r2SCAN run on cubic sodium tetraselenoantimonate in I-43m finished: volume = 26.3 Å³ per atom; vs lab value: volume = 26.38 Å³/atom (diffraction)
LDA run on hexagonal boron nitride (BN) in P-6m2 finished: volume = 8.6 Å³ per atom; vs lab value: BN (F-43m): volume = 5.91 Å³/atom (diffraction)
PET-OMat-S (machine-learned potential) run on orthorhombic ordered Hf0.5Ti0.5O2 in P2_12_12 finished: volume = 11.5 Å³ per atom
PBE+D3(BJ) run on monoclinic InSb3Se2Te4 in Pm finished: volume = 29.2 Å³ per atom
MACE-MPA-0 (machine-learned potential) run on trigonal CoNi2Al3 in P-3m1 finished: volume = 11.9 Å³ per atom
PBEsol run on Li2TaNbO6 in R3 finished: volume = 10.6 Å³ per atom
PBE run on rhombohedral ordered Mg0.5Zn0.5O in R-3m finished: volume = 9.9 Å³ per atom
PET-OMat-S (machine-learned potential) run on monoclinic Al2GaTe2S2 in Pm finished: volume = 26.5 Å³ per atom
LDA run on 1T-platinum(IV) selenide finished: volume = 19.2 Å³ per atom; vs lab value: volume = 20.18 Å³/atom (diffraction)
MEAM (force field) run on monoclinic PtNi3 in C2/c finished: volume = 12.1 Å³ per atom
PBE+D3(BJ) run on monoclinic germanium monophosphide (GeP) in C2/m finished: volume = 19.8 Å³ per atom; vs lab value: volume = 20.75 Å³/atom (90 K, diffraction)
AM05 run on trigonal Tl2TiF6 in P-3m1 finished: volume = 16.6 Å³ per atom